CaSiO3 (C2/c): calculated and measured properties

### Bulk modulus
| source | value | notes |
|---|---|---|
| r²SCAN | 80 GPa | calculated |
| measured | 86 GPa | single crystal, single-crystal X-ray diffraction in a diamond-anvil cell to 9.94 GPa |